Compound; Space group; System; experiment; Method; Remark; Result
lithium hydroxide; P4/nmm, No. 129; [110] axis strained uniaxially by -1.6%; -; GW (G0W0@PBE); -; computed band gap 7.47 eV
Ca3GeSe4; Pmmm, No. 47; -; -; MACE-MPA-0 (machine-learned potential); without LO-TO splitting; highest zone-center phonon frequency 220 cm-1
SiGe5P8; Pm; -; -; PBEsol; -; volume 22.3 Å³/atom
HfO8Ti2W; Imm2, No. 44; -; -; SevenNet-l3i5 (machine-learned potential); -; lowest optical phonon at the zone centre (negative if imaginary) -89.47 cm⁻¹
titanium; Fm-3m, No. 225; -; "Ti (α (hcp), P63/mmc): shear modulus = 44 GPa (293 K); Ti (α, hcp, P63/mmc): Young's modulus = 116 GPa (annealed)"; PBE; -; "density of states within about 0.2 eV of the Fermi level 1.735 states/eV per atom; mean Fermi velocity 3.348 10⁵ m/s; shear modulus (Hill average) 36.74 GPa; Young's modulus (Hill average) 98.96 GPa; elastic constant C11 132.4 GPa; elastic constant C12 95.09 GPa"
Ni2CN; P4/mmm; -; -; PBE; -; lowest optical phonon at the zone centre (negative if imaginary) -378.6 cm⁻¹
In4SSe2Te; P3m1, No. 156; [1-100] axis strained uniaxially by -1.2%; -; PBE+D3(BJ); -; mean transverse strain 0.336 %
CdMnSe2; Cm, No. 8; ε_biax = +0.8% in the (010) plane; -; LDA; -; mean electron effective mass 0.14 m_e
FPPt; P3m1, No. 156; at 2 gigapascals; -; HSE06; -; computed band gap 1.05 eV
Al3InN4; P3m1, No. 156; at 4 gigapascals; -; PBEsol; -; volume 11.4 Å³/atom
yttrium oxyorthogermanate; C2/c, No. 15; -; -; PBE; doubtful; hole mass (harmonic mean over directions) 1.984 m_e
Be2BiI; P3m1, No. 156; -; -; PBE+D3(BJ); -; "lattice constant a 4.121 Å; lattice constant c 6.846 Å; density 5.837 g/cm³; mean distance to the nearest neighbour 2.461 Å"
As3Ga4Sb; P-43m, No. 215; in the In4SbAs3 lattice; -; PBEsol+D3(BJ); -; bulk modulus 22 GPa
PtS4Sn; C2/m, No. 12; ε_biax = -1% in the (100) plane; -; PBE0@PBE; -; computed band gap 1.99 eV
HfMoS4; -; nanosheet, in the MoReS4 lattice; -; PBE; -; work function 6.01 eV
CoCuSb6; Pmn2_1, No. 31; +4.5% uniaxial deformation along [010], cell otherwise fixed; -; LDA; -; "density of states within about 0.4 eV of the Fermi level 0.521 states/eV per atom; energy relative to the unstrained cell 12.47 meV/atom; uniaxial stress, positive in tension 3.498 GPa"
SrCaPI; Pmm2; at 1.5 GPa; -; PBEsol; -; "lattice constant a 4.574 Å; lattice constant b 4.651 Å; lattice constant c 7.328 Å; density 3.042 g/cm³; mean distance to the nearest neighbour 2.809 Å; shortest distance from I to its first shell of neighbours 3.132 Å"
cadmium telluride; -; -; band gap = 1.44 eV (298 K); HSE06@PBE; -; computed band gap 1.45 eV
Sc3Y2N5; C2/m; -; -; MACE-MPA-0 (machine-learned potential); -; formation energy -1.82 eV/atom
HfN3TaZr; P3m1, No. 156; at 10 gigapascals; -; r²SCAN; -; volume 11.0 Å³/atom
CoFeGeV; F-43m, No. 216; -; -; optB86b-vdW; doubtful: it includes the strain energy of another functional's geometry; formation energy -0.29 eV/atom
3C-silicon carbide; -; -; "electronic permittivity = 6.52, refractive index = 2.7 (3C, at 500 nm); SiC (6-layer polytype, P63mc): size of the birefringence = 0.043 (at 589 nm, Thibault's sodium-light value)"; PBE+D3(BJ); -; "mean electronic relative permittivity 6.959; long-wavelength refractive index (mean over directions) 2.638; birefringence (extraordinary less ordinary index) 0.000"
NaMg14V; P-6m2; -; -; LDA (VWN); -; computed band gap 0.00 eV
Br6MgSn; -; nanosheet; -; PBE+D3(BJ); -; ionization energy 6.92 eV